Hf1 Pt1 Si1 (space group No. 216), under biaxial strain of -1% in the (110) plane / PET-MAD-S 1.6 (machine-learned potential) / volume: 18.4 Å³/atom; vs lab value: unstrained Hf1 Pt1 Si1 (Pnma): volume = 15.91 Å³/atom (diffraction)
Li2 S4 Sn1 Zn1 (space group No. 121) / MACE-MPA-0 (machine-learned potential) / frequency of the lowest Γ-point optical mode (negative values denote imaginary frequencies): 92.66 cm^-1
Al2 Ga3 N5 (space group No. 160) / PBEsol / computed bandgap energy: 2.31 eV; vs lab value: Al0.4Ga0.6N (alloy, wurtzite, P63mc): band gap = 4.22 eV (film, 295 K, optical transmission)
zirconium monosilicide (space group No. 194), under biaxial strain of -0.8% in the (0001) plane / PBEsol (remark: doubtful: the k-mesh, or the interpolation on it, may be too coarse) / density of states N(E) averaged over approximately EF ± 0.2 eV: 0.391 states/eV per atom / average electron speed at the Fermi level: 3.891 10⁵ m/s
cadmium chloride (space group No. 166) / PBE+D3(BJ) / ρ_calc: 4.057 g cm⁻³ / avg. NN distance rNN: 2.655 Å / a-axis length: 3.858 Å / cell parameter along the c axis: 17.46 Å / average distance from the Cl site to its 3 nearest neighbors: 2.655 Å; vs lab value: density = 4.047 g/cm³ (C19), a = 3.854 Å (CdCl2 type)
rock-salt ScS (space group Fm-3m), +1.5% biaxial strain in the (111) plane / PBE (remark: without LO-TO splitting) / maximum zone-center phonon frequency (no LO-TO splitting): 295 cm^-1
scandium tantalate (space group No. 115), keeping the AlTaO4 lattice / GW (G₀W₀@PBE) / computed bandgap energy: 3.86 eV
LuTaO4 (space group P-4m2) / HSE06@PBE / computed bandgap energy: 4.60 eV
Al2 Ga1 P3 (space group No. 9) / GFN1-xTB (tight binding) / volume: 21.8 Å³/atom
β-germanium nitride (space group No. 176), -2.25% [1-100] uniaxial strain, lateral dimensions fixed / HSE06@PBE / computed bandgap energy: 3.90 eV
N2 Sr2 Zn1 (space group No. 139), under biaxial strain of -2% in the (100) plane / LDA / volume: 17.4 Å³/atom; vs lab value: unstrained N2 Sr2 Zn1 (I4/mmm): volume = 19.24 Å³/atom (diffraction)
PbHgS2 (space group P-4m2) / r2SCAN (remark: doubtful) / directionally averaged hole effective mass (harmonic mean): 1.006 m0